compound  symmetry  system  theory  remark  net magnetization [μB/atom]  experiment
ScMnAu₂  No. 123  -  DFT (PBEsol)  not the ground state  0.91  -
MgHf₂Ni₉  No. 123  +2.4% equibiaxial strain in (001), other strain components zero  DFT (PBEsol)  -  0.07  -
Ca₃Mn₂N₄  No. 12  FM spin arrangement  WC  -  0.13  -
Ta₂VSnSe₈  No. 156  ε_[112̄0] = -1%, uniaxial  optB88-vdW  -  0.09  -
Fe₁₄CoCd  No. 65  +2.4% (001) biaxial strain  mBEEF  -  2.47  -
MnN₂Se₂  No. 12  spin-parallel state  rMS-RPBEl  -  0.58  -
NaErTe₂  No. 166  -  HSE06 hybrid DFT  -  0.70  -
Fe₄CuAl₅  No. 123  -  WC  -  0.21  -
W2Ir3Co3  Pm  -  r2SCAN meta-GGA  -  0.41  -
Y₂CoNi₄Si₃  No. 115  at a pressure of 4 GPa  r2SCAN meta-GGA  -  0.24  -
FeCoPdNi  No. 10  +1% equibiaxial strain in (001), other strain components zero  LAK  -  1.49  unstrained FeCoPdNi (alloy, Fm-3m): saturation moment per atom = 1.453 μB (50 K, isothermal magnetization)
Mn4CuC2As  P-6m2  on the lattice of Mn4AuC2As  BEEF-vdW  -  1.09  -
FePtPd₂  No. 156  -  DFT (PBEsol)  -  0.92  -
Ti₄FeCo₃  No. 123  -  DFT (PBEsol)  -  0.24  -
La2Mn4RhB4  Fmmm  -  AM05  -  0.50  -
Heusler MnCo₂Sn  -  ε_[110] = +3%, uniaxial  DFT (PBEsol)  -  1.26  unstrained MnCo2Sn (Fm-3m): saturation moment per atom = 1.27 μB (saturation magnetisation)
rosiaite-type manganese(II) antimonate  -  -  N12  -  0.56  saturation moment per atom = 0.5444 μB (powder, in a saturating field, 2.4 K, pulsed-field magnetisation up to 25 T)
Li₃NpS₄  No. 15  -  PBEsol+SOC  -  0.21  -
Fe₂RuAl₃  No. 123  -  HLE17  -  0.69  -
UPt₄Cd  No. 216  -  MS1  not the ground state  0.27  -
Mo₃InO₉  No. 183  ε_[0001] = +3.6%, uniaxial  DFT (PBEsol)  -  0.06  -
Fe5Ga2Si  I4/mmm  -1.5% biaxial strain in the (001) plane  DFT (PBEsol)  -  0.30  -
MnGe  P213  -  AM05  -  0.95  saturation moment per atom = 1 μB (cubic B20 (FeSi type), ceramic, high-field magnetisation)
UAsSe  No. 129  -  DFT (PBEsol)  -  0.74  saturation moment per atom = 0.43 μB (4.2 K, spontaneous moment from easy-axis magnetisation)